Simulation summary

C40 niobium disilicide(0001) (8.8-Å-thick slab) was studied in PBE, where its mean nearest-neighbour (NN) spacing equals 2.582 Å, its extent of the slab's atomic coordinates along the surface normal equals 6.649 Å and its separation of the closest pair of atoms equals 2.558 Å.

The (010) surface of W3Ge2Si4 [Fmm2] (20.8 Å film) was studied in PBE, where its D(E) averaged from about 0.2 eV below to about 0.2 eV above EF equals 0.429 states/eV per atom.

Within PBEsol, a (10-11) slab of BaCd2Sb2 (thickness ≈ 7 Å, indices referred to the ordered cell, Ca substituted for the outermost Ba) is found to have a conduction band minimum below the vacuum level of 3.81 eV.

Within PBEsol+D3, a sheet of SnZnSe2 [R3m] (1 layer) (remark: doubtful) is found to have an ionization energy of 5.18 eV.

NbO4V [Imm2] was studied in PBE, where its largest atomic spin magnetic moment equals 1.604 μ_B.

C2Ge2Si11Sn [Cm] was studied in PBE, where its ΔEf equals 0.29 eV per atom.

θ-tantalum(III) nitride(11-20) (7.3-Å-thick slab) was studied in PBEsol, where its mean nearest-neighbour (NN) spacing equals 2.132 Å, its extent of the slab's atomic coordinates along the surface normal equals 5.668 Å and its separation of the closest pair of atoms equals 2.047 Å.

Within PBEsol, Hg2S4SeZn3(11-20) [R3m] (4.0-Å-thick slab) is found to have a surface formation energy of 0.26 J m⁻².

Within MACE-MPA-0 (machine-learned potential), SnGeSi [Cm] is found to have a V/N of 25.8 Å³ per atom.

Within PBE, Ba2O6SnZr [Fm-3m] is found to have an a-axis length of 8.396 Å.

Within PBEsol, C(N) (site 1 of 2) in HfN3Zr2 [Immm] (x_C = 16.7%) (remark: doubtful: the k-mesh, or the interpolation on it, may be too coarse) is found to have a D(E) averaged from about 0.4 eV below to about 0.4 eV above EF of 0.279 states/eV per atom.

CoNiPt2(110) [Pmmm] (4.4-Å-thick slab) was studied in r2SCAN, where its net magnetization equals 1.03 μB per atom.

CdMg2S4Zn [P3m1] was studied in PBE (remark: without LO-TO splitting), where its maximum zone-center phonon frequency (no LO-TO splitting) equals 384 cm⁻¹.

pyrite-type palladium diselenide(111) (10.9-Å-thick slab) was studied in PET-OMat-S (machine-learned potential), where its surface formation energy equals 0.59 J m⁻².

A free-standing 2D crystal of NbSeTe [P6_3mc] (2-layer) was studied in LDA, where its D(E) averaged from about 0.2 eV below to about 0.2 eV above EF equals 1.040 states/eV per atom.

Within PET-OMat-S+D3(BJ) (machine-learned potential), the (001) surface of Li4PH [I41/a] (15.1 Å film) is found to have a surface formation energy of 0.95 J m⁻².

Within PBE, CoIrGa6 [Pmn21] is found to have a D(E) averaged from about 0.4 eV below to about 0.4 eV above EF of 0.323 states/eV per atom.

Within PBEsol, a free-standing 2D crystal of PtS3SeSn is found to have a mixing energy relative to isostructural SnPtS4 and SnPtSe4 sheets of 9.984 meV/atom.

ThCr2Si2-type As2BaRu2(101) (3.9-Å-thick slab) was studied in LDA, where its conduction band minimum below the vacuum level equals 4.46 eV.

When MoS2 (2H monolayer, P63/mmc) is measured, the ionisation energy is 6.02 eV (monolayer, UPS). A free-standing 2D crystal of rhombohedral moly disulfide (3-layer) was studied in r2SCAN+rVV10 (remark: doubtful), where its ionization energy equals 5.52 eV.

Within SCAN, wurtzite aluminium antimonide(10-10) (15.1-Å-thick slab) (remark: doubtful: it includes the strain energy of another functional's geometry) is found to have a surface formation energy of 0.61 J m⁻².

The (11-20) surface of La2Au2SnAs [P-6m2] (7.0 Å film) was studied in PBE, where its mean nearest-neighbour (NN) spacing equals 2.822 Å, its extent of the slab's atomic coordinates along the surface normal equals 5.390 Å and its separation of the closest pair of atoms equals 2.538 Å.

A (11-20) slab of Ga2La (thickness: approx. 8 Å) was studied in PBEsol, where its D(E) averaged from about 0.2 eV below to about 0.2 eV above EF equals 0.833 states/eV per atom.

A neutral Al interstitial in wurtzite AlN [P63mc] (36-atom cell) was studied in PBE (remark: doubtful: the moment doesn't fit the electron count, so bands are partly filled on this k-mesh), where its total spin magnetic moment of the cell equals 0.699 μ_B and its largest atomic spin magnetic moment equals 0.031 μ_B.